Computed values

| Formula | Symmetry | Case | measured | Method | Calculated bandgap [eV] |
|---|---|---|---|---|---|
| wurtzite AlN | P63mc | on the lattice of GaN | unstrained AlN (2H, P63mc): band gap = 6.2 eV (direct) | PBE0 | 5.80 |
| Bi₂CoNiO₆ | P4mm | - | - | LDA | 0.00 |
| NaAgCl2 | P-3m1 | -1.5% biaxial strain in the (0001) plane | - | LDA | 1.32 |
| O₆PbSrTi₂ | P4/mmm | under biaxial strain of +2% in the (001) plane, other dimensions fixed | Pb0.5Sr0.5TiO3 (alloy): optical gap = 3.55 eV (film) | HSE03 | 3.01 |
| B₃P₄Sc | Amm2 | lattice parameters set to AlB₃P₄ values | - | LDA | 0.00 |
| Ga₂S₂Te | I4₁md | at 1 GPa | - | TPSS | 2.06 |
| Ba₂O₆TiZr | P4/mmm | uniaxial strain ε = +1.5% along [110] | unstrained Ba2O6TiZr (alloy, Pm-3m): band gap = 3.3 eV (diffuse reflectance) | PBE0 | 3.96 |
| Ga₂Ni₃Sn₂ | Cm | - | - | r²SCAN+rVV10 | 0.00 |
| alpha-cristobalite silica | - | - | SiO2 (quartz, P3121): band gap = 9.0 eV (approximate) | r2SCAN | 6.21 |
| Li2CuW2O8 | P-1 | - | - | r2SCAN | 1.24 |
| anatase (titanium dioxide) | - | - | band gap = 3.2 eV (anatase) | LDA | 2.02 |
| V2MnCoAs2 | R3m | -3% biaxial strain in the (11-20) plane | - | MS2 | 0.48 |
| tungsten ditelluride (WTe₂) | - | two-dimensional (2D) nanosheet | - | HSE06@PBE | 1.69 |
| Si₂Sn | P-3m1 | - | - | rSCAN | 0.00 |
| As₂NiO₆ | P-31m | under biaxial strain of +2% in the (0001) plane, other dimensions fixed | - | LDA+U | 1.54 |
| CrMoS₂Se₂ | P3m1 | -1.2% (0001) biaxial strain | - | HSE03 | 0.52 |
| ClPZn₂ | P3m1 | -0.75% (0001) biaxial strain | - | HSE06 | 0.40 |
| lead tetrabromide (PbBr₄) | P-43m | lattice parameters set to SnBr₄ values | - | HSE06@PBE | 1.52 |
| Ga4PAs3 | Cm | - | Ga4PAs3 (alloy, F-43m): band gap = 1.72 eV (film, photoluminescence) | GW (G0W0 from PBE) | 1.23 |
| CdZn3O4 | P1 | P1 order with 42% unlike pairs | CdZn3O4 (alloy, P63mc): band gap = 2.46 eV (film, near-band-edge luminescence) | WC | 0.39 |
| BrMgNZn | R3m | at 1.5 GPa | - | GW (G0W0 from PBE) | 2.35 |
| tetragonal rutile tin dioxide | - | - | band gap = 3.6 eV (n-type) | PBE0 | 3.08 |
| NiAs-type BaO | P63/mmc | +0.5% biaxial strain in the (0001) plane | unstrained BaO (Fm-3m): band gap = 4.2 eV (single crystal) | PBE+SOC | 2.36 |
| InN₄Sc₃ | Pmm2 | +3% (001) biaxial strain | - | HSE06 | 2.34 |
| K₃SbTe₄ | R3c | - | - | RPBE | 0.45 |
| HfS₄Sn | P-3m1 | - | - | HSEsol | 1.62 |
| La₂Sn | P6₃/mmc | - | - | r2SCAN | 0.00 |
| Ba₂O₉SrTi₃ | Pmm2 | - | - | PBE | 1.85 |
| MgO₃Zn₂ | Imm2 | - | MgO3Zn2 (alloy, P63mc): band gap = 3.99 eV (film, optical transmission) | HSE06@PBE | 3.14 |
| BaO₆SrZr₂ | P4/mmm | - | - | HSE06@PBE | 5.13 |
| NaLi2Bi3S6 | C2/m | - | - | HSE06 | 2.07 |
| O₅SbTa | Pmmm | - | - | PBE | 0.00 |